Computed values

Crystal	Space group	Case	Theory	Remark	Result	measured
CaCd2P2	P-3m1	Sn substituting for P, 1 in 12	DFT-PBEsol	-	energy of substitution 1.65 eV	-
2H-Au	-	neutral carbon interstitial, supercell of 36 atoms	DFT-PBE	-	greatest distance moved by any host atom 0.104 Å	-
ordered PbS0.5Se0.5	R-3m, No. 166	(11-20) slab, 6.5 Å thin film	DFT-PBE	-	work function Φ 4.36 eV	-
ordered NbAs0.5P0.5	Imm2, No. 44	-	DFT-PBEsol	-	lowest Γ-point phonon frequency excluding acoustic modes (imaginary reported as negative) 159.9 cm-1	-
CoAgAs4	P2_1/c, No. 14	-	DFT-PBE	-	DOS within ~0.4 eV of E_F 0.465 states/eV per atom	-
B20 PtAl	P213	(001) surface, 9.7 Å film	PET-OMat-S (machine-learned potential)	-	specific surface energy 1.38 J m⁻²	-
HgZnSSe	P3m1, No. 156	-	DFT-PBE	-	atomic volume 25.2 Å³/atom	-
orthorhombic PdS2	Pbca	-	rev-vdW-DF2	-	a-axis lattice constant 5.524 Å; unit-cell parameter b 5.601 Å; cell parameter along the c axis 7.404 Å; density 4.944 g/cm3; mean nearest-neighbour distance 2.189 Å; average interlayer spacing 3.702 Å	a = 5.46, b = 5.541, c = 7.531 Å (powder, on the paper's own axes), density = 4.91 g/cm³
CdBeSeTe	P3m1, No. 156	(11-20) slab, 10.4 Å thin film	DFT-PBE	-	electron affinity (EA) 3.86 eV	-
L11 PtCu	R-3m	(10-10) surface, 5.4 Å film	DFT-PBEsol	-	mean nearest-neighbour distance 2.558 Å; height difference between the highest and lowest nuclei in the film 4.529 Å; smallest interatomic separation 2.507 Å	-
YSc2InN4	I-4m2, No. 119	(100) slab, 6.9 Å thin film	DFT-r2SCAN	-	specific surface energy 1.11 J m⁻²	-
Si2CGe	Pmn21	P substituting for C, 25% P	DFT-PBE	-	DOS within ~0.4 eV of E_F 0.107 states/eV per atom	-
CsRb5O6	Imm2, No. 44	-	DFT-PBEsol	-	density 4.066 g/cm3; mean nearest-neighbour distance 2.151 Å; a-axis lattice constant 6.011 Å; unit-cell parameter b 12.56 Å; cell parameter along the c axis 7.097 Å; mean bond length at the Cs site for 6-fold coordination 2.906 Å	-
InP	-	(110) thin film, roughly 8 angstroms thick	PBE0@PBE	-	calculated minimum direct energy gap 2.648 eV	-
Ti2NbN3	Immm, No. 71	(001) slab, 13.7 Å thin film	DFT-PBE	-	work function Φ 3.40 eV	-
In5P2AsSb2	Cm	neutral In vacancy (next to 1 P and 3 Sb), 30-atom cell	HSE06+D3(BJ)-ATM	-	calculated HOMO-LUMO energy gap ΔE_HL 0.000 eV	-
MnFeTa2O8	Cm, No. 8	-	PET-OMat-S (machine-learned potential)	-	bulk elastic modulus 159 GPa	-
1T-PtSe2	P-3m1, No. 164	2D slab, 3L	optB88-vdW	-	ionisation energy 5.09 eV	-
WGeSi	I4mm, No. 107	(110) slab, 11.5 Å thin film	PET-OMAD-S (machine-learned potential)	-	specific surface energy 1.91 J m⁻²	-
CuPt-ordered In0.5Al0.5P	-	(11-20) slab, 4.0 Å thin film	DFT (LDA)	-	ionisation energy 5.80 eV	-
Sn2AsPCl2	Pm, No. 6	-	DFT (LDA)	-	bulk elastic modulus 30 GPa	-
brucite-type H2CoO2	-	-	rev-vdW-DF2	-	atomic volume 7.7 Å³/atom	-
Ru2Ir	Immm, No. 71	(100) slab, 5.4 Å thin film	RPBE	doubtful: it includes the strain energy of another functional's geometry	specific surface energy 2.89 J m⁻²	-
ScGaIn2O6	R3, No. 146	-	DFT (LDA)	-	G_VRH 75.61 GPa; Hill-averaged Young's modulus 200.9 GPa; c11 329.2 GPa; c12 171.7 GPa; c13 131.1 GPa; c33 257.5 GPa	-